First-principles data

tetragonal SrC2 by rSCAN (remark: without LO-TO splitting) → highest zone-center phonon 1916 cm-1 [expt.: highest zone-centre phonon 1847 cm⁻¹ (powder, Raman)]
PbSiGe2 in Pm, monoclinic, P1 site ordering, fraction of unlike pairs = 67% by GGA-PBE → volume 27.1 Å³/atom
RhCo in Pm-3m, cubic by GGA-PBE → formation energy 0.16 eV/atom
GeSiN2O in P21, monoclinic, (100) biaxial strain, ε = +1.5% by GGA-PBE → volume 13.5 Å³/atom
InB3N3P in Pmm2, orthorhombic by r2SCAN+D3(BJ) → formation energy -0.16 eV/atom
ReMoSe4, free-standing 2D crystal by GGA-PBEsol → mean distance to the nearest neighbour 2.501 Å, height between the outermost atoms 3.584 Å, lattice constant a 3.189 Å, lattice constant b 5.672 Å, mean distance from the Re site to its 6 nearest neighbours 2.507 Å
ZrSe2, free-standing 2D crystal, in-plane uniaxial ε = +1.5%, ⊥ shortest lattice translation by WC → theoretical smallest direct gap 0.963 eV
NbMoTe4, free-standing 2D crystal by PET-OMAD-S (machine-learned potential) → formation energy -0.32 eV/atom
EuRhPdAl9 in P-6m2, hexagonal by SevenNet-l3i5 (machine-learned potential) → elastic constant C44 28.89 GPa, Poisson's ratio (Hill average) 0.378, longitudinal speed of sound in a polycrystal 4.943 km/s, transverse speed of sound in a polycrystal 2.190 km/s, elastic Debye temperature 276.6 K
RbV3Ge2O9 in P63/mmc, hexagonal by PBE+U → lattice constant a 6.005 Å, lattice constant c 13.94 Å
Au3Cd in Pm-3m, cubic, pressure: 3 GPa by GGA-PBE → volume 18.2 Å³/atom [expt.: Au3Cd (P4/mmm) at ambient pressure: volume 17.46 Å³/atom (diffraction)]
Bi3Se2S in P-3m1, trigonal by DFT-LDA (remark: doubtful) → density of states within about 0.2 eV of the Fermi level 0.473 states/eV per atom
Pd3Cu3Si2 in Pmmm, orthorhombic by GGA-PBEsol → theoretical band gap 0.00 eV
RuIr2NbO8 in Cmmm, orthorhombic by GGA-PBE → formation energy -1.32 eV/atom
LaZnPO in P4/nmm, tetragonal by SevenNet-0+D3(BJ) (machine-learned potential) → elastic constant C44 38.97 GPa, Poisson's ratio (Hill average) 0.295, longitudinal speed of sound in a polycrystal 4.668 km/s, transverse speed of sound in a polycrystal 2.518 km/s, elastic Debye temperature 322.6 K
cubic PbZrO3 in Pm-3m by GGA-PBEsol → volume 14.2 Å³/atom [expt.: PbZrO3 (Pbam): volume 14.27 Å³/atom (100 K, diffraction)]
InS, free-standing 2D crystal by revPBE+D3(BJ) → electron affinity 4.41 eV
Pt5Ni3Ge2Si6 in Pm, monoclinic by GGA-PBEsol → density of states within about 0.4 eV of the Fermi level 0.281 states/eV per atom
NiAs-type CrTe, uniaxial [11-20] strain of +2%, laterally clamped by WC → theoretical band gap 0.00 eV [expt.: unstrained CrTe (B8_1 (NiAs type), P63/mmc): band gap 0 eV (metallic, no gap)]
HgHfCO in P3m1, trigonal by mBJ → hole mass (harmonic mean over directions) 1.394 m_e
hcp Ti, (0001) biaxial strain, ε = +1.5% by PET-MAD-S 1.6 (machine-learned potential) → energy relative to the unstrained cell 5.017 meV/atom, mean in-plane stress, positive in tension 3.047 GPa
HfTe2 in P-3m1, trigonal by rev-vdW-DF2 → density of states within about 0.2 eV of the Fermi level 0.190 states/eV per atom, mean Fermi velocity 4.022 10⁵ m/s
WMo3Te8 in Pm by PBE+D3(BJ) → shortest distance from Mo to its first shell of neighbours 2.700 Å, longest distance from Mo to its first shell of neighbours 2.878 Å
ordered W0.25Mo0.75N in Fmm2, orthorhombic by PET-MAD-S 1.6 (machine-learned potential) → lowest optical phonon at the zone centre (negative if imaginary) 94.45 cm⁻¹